First-principles data

hafnium(IV) selenide (HfSe2) [Pca21]
functional: TPSS
calculated bandgap: 0.86 eV
experiment: HfSe2 (1T octahedral layered, P-3m1): band gap = 1.13 eV

Rh6Cu3AlIn2 [C2/m]
functional: r2SCAN
incompressibility: 193 GPa

Y3SbO6 [R-3]
functional: PBEsol
remark: doubtful
directionally averaged hole effective mass (harmonic mean): 2.078 m₀

Cr4Zn2CS [P-3m1]
functional: LDA
remark: not the ground state; doubtful: it includes the strain energy of another functional's geometry
formation energy per atom: -0.02 eV/atom

Mg-Zr-In compound MgZr4In5 [P4/mmm]
functional: r2SCAN
calculated bandgap: 0.00 eV

InGa4P4Sb [Imm2], biaxially strained by +1% in the (001) plane
functional: PBEsol
strain energy: 1.458 meV per atom
mean in-plane normal stress in the tension-positive convention: 1.108 GPa

Pt3Ni2CuAl6 [Cmmm]
functional: LDA
mean density of states in a window of roughly ±0.4 eV centred on EF: 0.348 states/eV per atom

Pd-Au-Bi compound Pd5AuBi4 [Immm], 2 GPa
functional: PBEsol
mean atomic volume: 20.3 Å³/atom

silicon(IV) fluoride (SiF4) [C2/c], biaxially strained by -1% in the (001) plane
functional: r2SCAN+D3(BJ)
mean atomic volume: 13.4 Å³/atom
experiment: unstrained SiF4 (I-43m): volume = 15.83 Å³/atom (diffraction)

strontium ruthenium aluminum oxide (Sr2RuAlO6) [Fm-3m]
functional: PBEsol
remark: not the ground state
formation energy per atom: -2.43 eV/atom

C4H8N2O4 [C2/m]
functional: r2SCAN+D3(BJ)
remark: doubtful
directionally averaged hole effective mass (harmonic mean): 5.354 m₀

Sn7Si2C3 [P3m1]
functional: OFR2
calculated bandgap: 0.00 eV

cesium lanthanum cadmium sulfide (CsLaCdS3) [Cmcm]
functional: PBEsol
effective mass of electrons: 0.32 m₀

Ba-Cu-Sn-Bi compound Ba2Cu4Sn3Bi [P-4m2], biaxially strained by +2% in the (100) plane
functional: LDA
calculated bandgap: 0.00 eV

iron palladium selenide (FePd2Se2) [Ibam], [010] axis strained uniaxially by -0.8%
functional: PBEsol
cell parameter a: 5.874 Å
b-axis lattice constant: 10.35 Å
c-axis length: 5.017 Å
density: 9.293 g/cm3
average nearest-neighbor distance: 2.362 Å
minimum first-shell distance around Fe: 2.287 Å
experiment: FePd2Se2 (Ibam): a = 5.96, b = 10.576, c = 5.078 Å (single crystal, 295 K, single-crystal X-ray diffraction, on the paper's own axes)

Lu2Ge2Te7 [C2/m]
functional: PET-OMAD-S (machine-learned potential)
mean atomic volume: 35.5 Å³/atom

CdI2, sheet
functional: HSE06@PBE
conduction band minimum below the vacuum level: 3.59 eV

V-Pd-Sn compound V6PdSn [P3]
functional: HSEsol
calculated bandgap: 0.00 eV

La-Co-Ga compound La2CoGa8 [P4/mmm], using the Lu2CoGa8 cell parameters
functional: r2SCAN
average nearest-neighbor distance: 2.688 Å
average nearest-neighbor distance at the 12-coordinate La site: 2.949 Å

lead bismuth oxide (Pb7Bi3O2) [I4/mmm]
functional: HSE06
remark: doubtful
mean density of states in a window of roughly ±0.4 eV centred on EF: 0.284 states/eV per atom

InAlPSb [P3m1]
functional: PBE0-1/3
mean atomic volume: 27.0 Å³/atom

Na2CuPS4 [I-42m]
functional: PBEsol
density: 2.612 g/cm3
average nearest-neighbor distance: 2.258 Å
cell parameter a: 5.184 Å
c-axis length: 12.71 Å
average nearest-neighbor distance at the 4-coordinate Na site: 2.695 Å

Au2AlGaSSe3 [P1]
functional: r2SCAN
remark: doubtful: two programs disagree under PBEsol
effective mass of electrons: 0.31 m₀

TlH2N [P21/m], biaxially strained by +0.5% in the (001) plane
functional: HSE06
calculated bandgap: 1.38 eV

C2As2F12N2Te4 [P21/c], at 1 GPa
functional: rVV10
calculated bandgap: 1.33 eV

C9H8BrNO2 [P-1], 6 GPa
functional: r2SCAN+D3(BJ)
remark: doubtful
effective mass of electrons: 3.57 m₀

Cu4Ba2SrCaBi4 [C2/m]
functional: PBEsol
remark: without LO-TO splitting
highest phonon wavenumber at q = 0 (without LO–TO splitting): 166 cm^-1

manganese rhodium antimonide (Mn2Rh3Sb) [P-3m1]
functional: TM
mean atomic volume: 14.7 Å³/atom

Gd3SbO3 [C2/m], 10 GPa
functional: r2SCAN
remark: not the ground state
largest on-site spin moment: 6.904 μB

AlGa3S4Br4 [Cm]
functional: HSE06+D3
calculated bandgap: 3.54 eV

Cd4Hg3S6Se [R3m]
functional: HSE06
calculated bandgap: 0.96 eV

SiPd2 [I4/mmm]
functional: AM05
remark: doubtful: it includes the strain energy of another functional's geometry
formation energy per atom: -0.61 eV/atom
experiment: SiPd2 (P-62m): formation enthalpy = -240 kJ/mol (298 K)